DFT results

We ran r²SCAN+D4 on SbAl5PAs5 (space group Cm) and found that its E_form is -0.40 eV per atom.
When MnCoNi2 (space group Pmmm) (-3.6% uniaxial strain along [100]) is calculated with DFT (PBEsol), the longest Co bond length in the first coordination shell is 2.463 angstrom and the average lateral strain is 0.847 %.
We ran DFT-LDA on TiW2TaSi4 (space group Pmm2) and found that its volume per atom is 14.6 Å³/atom.
We ran DFT (r2SCAN) on SnCP2H5I3 (space group Amm2) and found that its E_form is -0.01 eV per atom.
We ran vdW-DF-cx on Ta2PdS6 (space group C2/m) and found that its volume per atom is 18.8 Å³/atom. Measurements on it find a volume of 19.25 Å³/atom (diffraction).
We ran WC on Li2NbAsO6 (space group R3) and found that its calculated minimum direct band gap is 2.824 eV.
We ran WC on RuNiGe2 (space group P4/mmm) (+3% biaxial strain in the (001) plane) and found that its lowest zone-centre optic mode frequency (negative when imaginary) is 53.90 cm⁻¹.
When SrErMn10 (space group Pmmm) is calculated with DFT (PBE), the lattice constant a is 3.883 angstrom, the unit-cell parameter b is 5.199 angstrom and the lattice constant c is 9.269 angstrom.
We ran PET-MAD-S 1.6+D3(BJ) (machine-learned potential) on ZnCdSn2O6 (space group R3) (+3.6% uniaxial strain along [0001]) and found that its volume per atom is 12.3 Å³/atom.
We ran PBE+D3(BJ) on Ca2H2ClBr (space group P4mm) and found that its E_form is -1.58 eV per atom.
When ZrGeO4 (space group I-4m2) (+3% biaxial strain in the (110) plane, other dimensions held) is calculated with DFT (PBEsol), the strain energy E_s is 25.51 meV atom⁻¹ and the mean in-plane stress σ_∥ (positive = tensile) is 10.61 GPa.
We ran GFN1-xTB (tight binding) on IrNi3Si4 (space group Cc) (-0.8% uniaxial strain along [001]) and found that its strain energy E_s is 0.299 meV atom⁻¹ and its axial stress under uniaxial loading (tensile positive) is -0.981 GPa.
When B2 CoAl (space group Pm-3m) (+4.5% uniaxial strain along [111]) is calculated with DFT-LDA, the lowest zone-centre optic mode frequency (negative when imaginary) is 281.7 cm⁻¹.
We ran r²SCAN+rVV10 on RhCo2Ni (space group Pmm2) (+2.4% uniaxial strain along [010]) and found that its electronic DOS in a window of about ±0.2 eV centered on the Fermi energy is 0.805 states/eV per atom, its spin polarisation of the electronic states near the Fermi level is -58.53 % and its largest atomic spin magnetic moment is 2.045 μB.
When half-Heusler YPtSb (-1% biaxial strain in the (001) plane) is calculated with DFT (PBE), the volume per atom is 23.9 Å³/atom. In experiments on unstrained YPtSb (F-43m), the volume is 23.05 Å³/atom (diffraction).
We ran DFT (PBE) on CsCl-type TiCu and found that its magnetic moment is 0.45 μB per atom.